First-principles data

1. α′-Ga₂S₃ in Cc: r²SCAN+rVV10 atomic volume 21.4 Å³/atom; vs expt.: volume 21.34 Å³/atom (294 K, diffraction)
2. Au1 Ir3 Sc2 Zn2 in P4/mmm, without spin polarization: r²SCAN atomic volume 15.5 Å³/atom
3. NaCl-type CsF: r²SCAN atomic volume 27.1 Å³/atom; vs expt.: volume 27.11 Å³/atom (diffraction)
4. Ba1 Pd1 Sr1 in P2₁3: r²SCAN+rVV10 atomic volume 38.0 Å³/atom